With r2SCAN, we obtain for Y$_{4}$Rh$_{4}$Si$_{7}$ in No. 63 a volume per atom of 18 Å3/atom.
Calculations on VPtAl in F-43m with r2SCAN+rVV10 yield a volume per atom of 17 Å3/atom.
With PBE, we obtain for Eu$_{2}$CoGa$_{6}$ in No. 225 a volume per atom of 19 Å3/atom.
Calculations on La$_{2}$C$_{6}$Sb in No. 166 with r2SCAN+rVV10 yield a volume per atom of 16 Å3/atom.
Calculations on Ta4OsSiB2 in #140 with PBE yield a volume per atom of 14 Å3/atom.
With r2SCAN+rVV10, we obtain for Ba$_{2}$BiRhN$_{2}$ in No. 65 (no spin) a volume per atom of 26 Å3/atom.
Calculations on BiBr$_{3}$ in No. 36 with r2SCAN+D4 yield a volume per atom of 32 Å3/atom. Measurements on BiBr3 (C2/m) find a volume of 36.37 Å³/atom (diffraction).
Calculations on HgCoMn2Se4 in Pmn21 with r2SCAN yield a volume per atom of 25 Å3/atom.